{"formula": "TiHfN2", "sg": "C2, #5", "xc": "PBEsol", "density of states within about 0.4 eV of the Fermi level [states/eV per atom]": 0.385}
{"formula": "TaLi2SbO6", "sg": "R3, #146", "case": "neutral lithium self-interstitial, relative to the pure elements, supercell of 40 atoms", "xc": "MACE-MPA-0 (machine-learned potential)", "formation energy [eV]": -1.09}
{"formula": "B20 CoSi", "sg": "P2_13, #198", "xc": "PBE", "volume [Å³/atom]": 10.9}
{"formula": "RbCsH4P2O8", "sg": "Pm, #6", "xc": "MACE-MPA-0 (machine-learned potential)", "remark": "doubtful: the cell and its end members may not have kept one structure", "energy of mixing from RbH2PO4 and CsH2PO4 in the P21/m structure [meV/atom]": 1.705}
{"formula": "Sn3GeSi2N8", "sg": "Pm, #6", "case": "neutral nitrogen-site vacancy (site 1 of 8), supercell of 28 atoms", "xc": "PBE", "remark": "doubtful", "net spin moment of the cell [μB]": 0.345, "largest spin moment on one atom [μB]": 0.109}
{"formula": "Ti3SeS2", "sg": "P-6m2, #187", "xc": "PBEsol", "density of states within about 0.4 eV of the Fermi level [states/eV per atom]": 0.373}
{"formula": "rocksalt HfC", "case": "neutral carbon-site vacancy, 32-atom cell, Hf-rich growth conditions", "xc": "PBE", "remark": "doubtful: it includes the strain energy of another functional's geometry", "formation energy [eV]": -0.59}
{"formula": "PdTa2S6", "sg": "C2/m, #12", "xc": "rev-vdW-DF2", "formation energy [eV/atom]": -1.07}
{"formula": "InAuTe2(11-20) surface", "sg": "P3m1, #156", "case": "9.1-Å-thick slab", "xc": "PBEsol", "electron affinity [eV]": 4.21}
{"formula": "Ge3Sn2SiN8", "sg": "R-3m, #166", "xc": "PET-OMAD-S (machine-learned potential)", "formation energy [eV/atom]": -0.22}
{"formula": "SnHfO4", "sg": "Cmmm, #65", "xc": "HSE06@PBE", "computed band gap [eV]": 3.92}
{"formula": "hcp Mg", "sg": "P63/mmc", "case": "(0001) surface, 15.5 Å film", "xc": "PBEsol", "work function [eV]": 3.77, "lab value": "work function 3.84 eV (hcp, (0001) face)"}
{"formula": "SnPtS2Se2", "sg": "C2/m", "xc": "HSE06@PBE", "computed band gap [eV]": 0.80}
{"formula": "rock-salt ZnO", "sg": "Fm-3m", "case": "(001) surface, 10.7 Å film", "xc": "HSEsol", "computed band gap [eV]": 2.39, "lab value": "bulk ZnO (P63mc): band gap 3.37 eV (powder, 10 K, photoluminescence)"}
{"formula": "NiTi3Si4", "sg": "Pm, #6", "case": "neutral titanium self-interstitial, supercell of 32 atoms", "xc": "PBEsol", "largest shift of a host atom [Å]": 1.543}
{"formula": "LiFeP", "sg": "P4/nmm", "case": "(100) surface, 9.1 Å film", "xc": "PET-OMat-S (machine-learned potential)", "surface energy [J/m2]": 1.51}